First-principles data

Pb3SnS4 (C2/m), +0.75% biaxial strain in the (001) plane
functional: PBEsol
volume: 25.4 Å³/atom

SrInGe (C2/m)
functional: SevenNet-0 (machine-learned potential)
volume: 27.9 Å³/atom

InGa6As5Sb2 (Imm2), +2% biaxial strain in the (001) plane
functional: PET-OMAD-S (machine-learned potential)
lowest zone-center optical phonon frequency (negative if imaginary): 35.91 cm⁻¹

InGa₃As₂SbP (Pm)
functional: PET-MAD-S 1.6 (machine-learned potential)
v_L (polycrystal): 4.482 km s⁻¹
transverse elastic wave velocity in the polycrystal: 2.565 km s⁻¹
Debye temperature (elastic): 289.9 K

δ-Pd₂Al₃
functional: r2SCAN
unit-cell parameter a: 4.211 Å
length of lattice vector c: 5.176 Å
density: 6.138 g/cm³
⟨d_NN⟩: 2.536 Å
shortest Al–X distance (X in the first shell): 2.529 Å
first-shell Al bond distance (max.): 3.045 Å
observed: a = 4.227, c = 5.167 Å, density = 6.132 g/cm³ (X-ray)

SnSe₂O₆ (P2₁/c), under biaxial strain of +2.4% in the (100) plane
functional: LDA
strain energy E_s: 2.483 meV atom⁻¹
mean biaxial stress (tension positive): 1.162 GPa

Ca3SnTe4 (I-42m)
functional: HSE06
computed E_g (direct): 2.187 eV
orientationally averaged effective hole mass (harmonic average): 0.995 m_e

Al₃Ga₅P₃As₄Sb (Pm)
functional: HSE06
computed VBM–CBM gap: 1.27 eV

CdSiN₂ (I-42d), at 10 GPa
functional: HSE06
computed E_g (direct): 3.876 eV

In₂Al₂N₃As (Pm)
functional: HSE12s
computed VBM–CBM gap: 0.00 eV

CaO₃ (Aea2)
functional: vdW-DF3-opt2
orientationally averaged effective hole mass (harmonic average): 1.963 m_e

Ti₂ZnN MAX phase, ε_[1-100] = -1.2%, uniaxial
functional: MACE-MPA-0 (machine-learned potential)
volume: 13.3 Å³/atom

K₂Na₂TiTe₄ (C222), under biaxial strain of -1% in the (100) plane
functional: HISS
computed E_g (direct): 2.497 eV
strain energy E_s: 0.376 meV atom⁻¹
mean biaxial stress (tension positive): -0.144 GPa

In₃AlN₄ (Amm2)
functional: PBEsol
remark: without LO-TO splitting
highest-frequency Γ mode without LO–TO splitting: 626 cm⁻¹

Na₂BrCl (P4/mmm)
functional: PBEsol
highest zone-center phonon frequency of the computed cell: 181.3 cm⁻¹
energy of mixing ΔE_mix (reference states: NaBr and NaCl, both in space group Fm-3m): 11.66 meV atom⁻¹

Ni2GaAl (P4/mmm)
functional: PBEsol
bulk resistivity at room temperature: 7.7 uOhm cm